Calculated properties

When CaCu5-type LaCo5 (P6/mmm) is calculated with PBEsol, the cell volume per atom is 13.8 Å³ per atom. In experiments on it, the volume is 14.96 Å³/atom (diffraction).